Calculated properties

We ran DFT (r2SCAN) on RaMn2ThO6 (P4/mmm) and found that its mean atomic volume is 12 Å³/atom.

When Ba3Er4O9 (R32) is calculated with DFT (r2SCAN), the crystal density is 7.68 g cm⁻³ and the signed distance to the hull of all other phases (positive above) is 11 meV/atom.

We ran DFT (r2SCAN) on rock-salt FeN and found that its heat of formation is 0.1 eV atom⁻¹.

We ran r2SCAN+U on Ca3Ta2Mo2O12 (Pm) and found that its mean atomic volume is 12 Å³/atom.

We ran DFT-PBE on Rb2Mn3S4 (Ibam) and found that its mean atomic volume is 24 Å³/atom.

When K2CuAs (Cmcm) is calculated with DFT-PBE, the heat of formation is -0.4 eV atom⁻¹.

When Ge2SeS3 (I-42d) is calculated with HSEsol, the heat of formation is -0.4 eV atom⁻¹.

We ran a test of r2SCAN's magnetic order (no splitting calculated) on Mn2OSe (Pna2_1) and found that its HSE06 mean altermagnetic band splitting is 0.000 eV.

When A15 Nb3Pb is calculated with DFT-PBE, the G is 19 GPa and the Young's modulus is 54 GPa.

When Li3BO3 (P6_3) is calculated with a learned potential, on a structure that the potential relaxed and DFT didn't, the volume of the MLFF-optimized structure without DFT optimization is 8.99 Å³/atom, the formation energy from a machine-learning potential on its own relaxed structure without DFT relaxation is -2.484 eV atom⁻¹ and the energy relative to competing phases from a machine-learning potential, on a geometry optimized with the potential but not with DFT is 55 meV/atom. When Li3BO3 (P21/c) is measured, the volume is 8.74 Å³/atom (diffraction).

When elpasolite Cs2NaBiF6 is calculated with DFT (r2SCAN), the net magnetization is 0.0 μB per atom.

We ran DFT-PBE on LiGdSi (P-62m) and found that its calculated band gap Eg is 0.0 eV.

We ran a test of r2SCAN's magnetic order (no splitting calculated) on NiO(OH) (Pmn21) and found that its HSE06 mean altermagnetic band splitting is 0.000 eV.

We ran DFT (r2SCAN) on NaLa5S8 (I-4) and found that its reaction energy for loss of sulfur as a solid is 2.85 eV atom⁻¹ and its weight loss as sulfur in the first decomposition step is 6.6 %.

We ran DFT-PBE on NbMn2As (Fm-3m) and found that its bulk modulus is 222 GPa.

We ran r2SCAN+U on Cr2VO5 (C2/c) and found that its crystal density is 4.87 g cm⁻³ and its signed distance to the hull of all other phases (positive above) is 29 meV/atom.

When WFeP (P-62m) is calculated with DFT-PBE, the crystal density is 12.22 g cm⁻³, the energy of cohesion is 6.02 eV atom⁻¹ and the electronic DOS g(EF) is 0.86 per eV per atom.

We ran HSEsol on RbAuI3 (C2/m) and found that its calculated band gap Eg is 1.3 eV. In experiments on RbAuI3 (C2/m), the band gap is 1.11 eV (distorted double perovskite, monoclinic, powder absorption spectroscopy).

We ran r2SCAN+D4 on C6H4O4S2 (P1) and found that its heat of formation is -0.5 eV atom⁻¹.

We ran DFT (r2SCAN) on Sc2VW2C5 (P-6m2) and found that its net magnetization is 0.0 μB per atom.

We ran DFT (r2SCAN) on La2IrSi (I4_1md) and found that its net magnetization is 0.0 μB per atom.

When MgS2O7 (P21) is calculated with DFT-PBE, the crystal density is 2.34 g cm⁻³, the signed distance to the hull of all other phases (positive above) is -68 meV/atom and the energy of cohesion is 4.58 eV atom⁻¹.

We ran r2SCAN+rVV10 on Pb2YCl7 (Cmc2_1) and found that its net magnetization is 0.0 μB per atom.

We ran r2SCAN+rVV10 on V2CAs2 (R-3m) and found that its heat of formation is -0.4 eV atom⁻¹.